We ran PET-OMat-S (machine-learned potential) on ordered Ge0.5Si0.5C (R3m) (under 5 GPa) and found that its V/N is 11.5 Å3/atom. We ran r²SCAN on RaPbTeO6 (P312) and found that its V/N is 17.3 Å3/atom. We ran SevenNet-0+D3(BJ) (machine-learned potential) on HfZrS4 (P2/m) (-3% uniaxial strain along [010]) and found that its V/N is 21.3 Å3/atom. When LuCoC2 (Amm2) is calculated with HSE12, the V/N is 11.3 Å3/atom. We ran r²SCAN on anti-NiAs-type MoH and found that its V/N is 8.7 Å3/atom. Experimentally, unstrained BP (F-43m) has a volume of 11.68 Å³/atom (diffraction). When wurtzite BP ((0001)-plane biaxial strain: -1%) is calculated with PBEsol, the V/N is 11.3 Å3/atom. Experimentally, SiSe2 (Ibam) has a volume of 28.28 Å³/atom (diffraction). We ran rVV10 on SiSe2 (P-3m1) and found that its V/N is 22.3 Å3/atom. We ran r²SCAN+SOC on AlZrZn2 (P4/mmm) and found that its V/N is 16.5 Å3/atom. When Ba4BiTaO8 (Cmmm) is calculated with SevenNet-0+D3(BJ) (machine-learned potential), the V/N is 18.1 Å3/atom. When Cs4AuI2Cl (P2/m) is calculated with mBEEF, the V/N is 54.1 Å3/atom. Experiment gives TaNi3 (Pmmn) a volume of 12.22 Å³/atom (diffraction). We ran HSE06 on TaNi3 (Pm-3m) and found that its V/N is 12.1 Å3/atom. We ran PBEsol on ordered Mg0.2Cd0.8Te (I-4m2) ((001)-plane biaxial strain: -2%) and found that its V/N is 33.5 Å3/atom. When Ca2RuPt3 (R-3m) is calculated with HSE06, the V/N is 18.3 Å3/atom. We ran HSE06 on Sc2TiRu3Si3 (Amm2) and found that its V/N is 14.7 Å3/atom. We ran HSE06 on RbNaZn2P2 (P4mm) and found that its V/N is 23.1 Å3/atom. When Pb4SnS3Se2 (I4mm) is calculated with LDA, the V/N is 25.2 Å3/atom. In the lab, unstrained InTaO4 (P2/c) shows a volume of 11.98 Å³/atom (diffraction). When InTaO4 (Cmmm) ((001)-plane biaxial strain: +4.5%) is calculated with SCAN+rVV10, the V/N is 13.1 Å3/atom. In experiments on unstrained TaSe2 (P63/mmc), the volume is 21.58 Å³/atom (diffraction). When 2H-TaSe2 (P63/mmc) (-1.6% uniaxial strain along [1-100]) is calculated with HSE06+D3(BJ), the V/N is 20.5 Å3/atom. When Y3Al2InN6 (C2/m) is calculated with r²SCAN, the V/N is 12.6 Å3/atom. We ran r²SCAN+D3(BJ) on AlBrI2 (P-1) and found that its V/N is 39.4 Å3/atom. When HgAlSI (P3m1) is calculated with PBEsol (remark: doubtful: it relaxed to a cell whose proportions differ from the given one's by over 8%), the V/N is 28.7 Å3/atom. We ran PBEsol on Ba2LaBiO6 (C2/m) (-1.5% uniaxial strain along [010]) and found that its V/N is 16.6 Å3/atom. When Zr2FeIn (P4/mmm) is calculated with PBEsol, the V/N is 18.6 Å3/atom. When CsRbMg2Bi2 (P4mm) is calculated with PBEsol, the V/N is 36.4 Å3/atom. When Sc2Te (P-3m1) is calculated with r²SCAN, the V/N is 26.5 Å3/atom. When Fe2GaB2 (P2/m) is calculated with HSE06, the V/N is 9.2 Å3/atom. When Zr4NbV3W4 (P2/m) is calculated with r²SCAN, the V/N is 17.9 Å3/atom. We ran HSE06 on Cd3BiClI2 (Pm) and found that its V/N is 40.7 Å3/atom. When NiAl3 (C2/m) (uniaxially strained by -1% along [100]) is calculated with MEAM (force field) (remark: doubtful: it relaxed to a cell whose proportions differ from the given one's by over 8%), the V/N is 14.2 Å3/atom. When Ag2PbSnCl6 (R3) is calculated with r²SCAN, the V/N is 28.0 Å3/atom. We ran PBEsol on LaPd2 (Fd-3m) and found that its V/N is 19.3 Å3/atom. When Ti2RuCu (Fm-3m) is calculated with LDA, the V/N is 13.7 Å3/atom.